Computed values

Task: estimate the DFT-HSE06 result for Sc₅P₄S (space group No. 139) (at 9 gigapascals).
Answer: calculated bandgap 0.00 eV

Measurements on unstrained TiGe2 (Fddd) find a band gap of 0 eV (metallic, no gap).
Task: estimate the DFT-PBEsol result for C54 TiGe2 (space group Fddd) (+3% uniaxial strain along [100]).
Answer: calculated bandgap 0.00 eV

Task: estimate the HISS result for C₁₀H₉NO₂ (space group No. 4) (at 1 gigapascals).
Answer: calculated bandgap 4.15 eV

Task: estimate the MACE-MPA-0 (machine-learned potential) result for Ru₇Ni (space group No. 47).
Answer: ΔHf 0.14 eV per atom

Task: estimate the DFT-PBEsol result for TiCu5 (space group F-43m) (+1.5% uniaxial strain along [110], other dimensions held).
Answer: average DOS within approximately ±0.2 eV of the Fermi level 0.707 states/eV per atom, ΔE vs. the undeformed cell 2.191 meV atom⁻¹ and uniaxial normal stress (compression negative) 3.701 GPa

In the lab, CuBiW2O8 (P1) shows a smallest direct gap of 1.95 eV (powder, optical absorption).
Q: What does evGW0@PBEsol give for CuBiW₂O₈ (space group No. 1)?
A: The calculated minimum vertical band gap is 2.600 eV.

Q: What does vdW-DF3-opt1 give for HfZr₅GaSb₂ (space group No. 38) (biaxial ε∥ = -3%, (001) plane)?
A: The average DOS within approximately ±0.2 eV of the Fermi level is 0.350 states/eV per atom.

Q: What does DFT (LDA) give for a free-standing 2D crystal of InCl₃ (indium trichloride) (lattice parameters set to InBr₃ values)?
A: The conduction-band effective mass is 0.72 m0.

Experimentally, MnCoGe (P63/mmc) has a saturation moment per atom of 0.92 μB (Ni2In type, approximate).
Task: estimate the DFT-PBEsol result for MnCoGe (space group No. 194).
Answer: magnetic moment 0.93 μB per atom

Task: estimate the DFT-PBEsol result for FeNbGe₂ (space group No. 59) (up-down-up-down spin configuration).
Answer: largest single-site spin moment (m_max) 1.746 μ_B and average DOS within approximately ±0.4 eV of the Fermi level 1.016 states/eV per atom

In the lab, unstrained MnS2 (pyrite, Pa-3) shows an ordered moment of 5 μB (for Mn).
Task: estimate the rev-vdW-DF2 result for MnS₂ (manganese disulphide) (space group No. 164) (biaxial ε∥ = +2.4%, (0001) plane).
Answer: average DOS within approximately ±0.2 eV of the Fermi level 0.463 states/eV per atom, ⟨vF⟩ 2.283 10⁵ m/s, degree of spin polarisation around EF -60.02 %, largest single-site spin moment (m_max) 2.831 μ_B, E_MAE (easy axis > 0) -0.023 meV atom⁻¹ and E_MCA/V (easy axis positive) -0.214 MJ/m³

Q: What does SevenNet-0 (machine-learned potential) give for Pt3Ni2GeSi4 (space group Amm2) (remark: doubtful: it relaxed to a cell whose proportions differ from the given one's by over 8%; without LO-TO splitting)?
A: The highest optical phonon frequency at Γ is 431 cm-1.

Q: What does SCAN give for V₂CSb (space group No. 194)?
A: The calculated bandgap is 0.00 eV.

Q: What does LAK give for CoPdNi₂Si₄ (space group No. 6) (biaxial ε∥ = -3%, (001) plane)?
A: The average DOS within approximately ±0.2 eV of the Fermi level is 0.253 states/eV per atom.

Q: What does SevenNet-0 (machine-learned potential) give for Mg3AuAg2 (space group P4/mmm)?
A: The average volume per atom is 18.5 Å^3/atom.

Q: What does r2SCAN+D3(BJ) give for GaB₃N₄ (space group No. 44) (at 2 gigapascals) (remark: doubtful)?
A: The harmonic mean of the directional hole effective masses is 0.740 m0.

Task: estimate the CHGNet 0.3.0+D3(BJ) (machine-learned potential) result for CS₂ (carbon bisulfide) (space group No. 136) (at 2 gigapascals).
Answer: lowest Γ-point phonon frequency excluding acoustic modes (imaginary reported as negative) -79.80 cm-1

Task: estimate the PET-MAD-S 1.6 (machine-learned potential) result for HfNb₃N₄ (space group No. 12).
Answer: ΔHf -1.25 eV per atom

Q: What does DFT-HSE06 give for BaP₂HfO₆ (space group No. 148)?
A: The ΔHf is -2.74 eV per atom.

Task: estimate the MACE-MPA-0 (machine-learned potential) result for ordered ZnGa₀.₅Al₀.₅ (space group No. 51).
Answer: lowest Γ-point phonon frequency excluding acoustic modes (imaginary reported as negative) 47.63 cm-1

Task: estimate the HSE06+D3(BJ) result for ZnIn2GeO6 (space group P-3m1).
Answer: calculated bandgap 0.52 eV

In experiments on C4H12I4N2 (P-1), the volume is 14.31 Å³/atom (85 K, diffraction).
Q: What does DFT-r2SCAN give for C₄H₁₂I₄N₂ (space group No. 2)?
A: The average volume per atom is 15.1 Å^3/atom.

Experimentally, unstrained InN (P63mc) has a volume of 15.39 Å³/atom (diffraction).
Q: What does WC give for rock-salt indium mononitride (biaxial ε∥ = -2.4%, (001) plane)?
A: The average volume per atom is 12.5 Å^3/atom.

Task: estimate the PBEsol+D3(BJ) result for Cs₄Mg₂SnSi (space group No. 38).
Answer: calculated minimum vertical band gap 0.261 eV